DFT results

formula & symmetry & case & observed & theory & computed minimum direct band gap [eV] \\
\hline
tetragonal YNbO4 & I41/a & - & YNbO4 (monoclinic fergusonite, C2/c): band gap 4.55 eV (powder, UV-vis diffuse reflectance) & hybrid DFT (HSE06) & 5.632 \\
AlB$_2$P$_3$ & #156 & cell parameters taken from AlB$_2$As$_3$ & - & WC & 1.297 \\
Ag$_2$HfI$_6$ & #148 & - & - & evGW0@r2SCAN & 3.052 \\
LiBeAs & #129 & - & - & SCAN & 1.664 \\